rock-salt SnTe by PBE -> volume per atom 32.9 A^3/atom [measured: volume = 31.55 Å³/atom (diffraction)]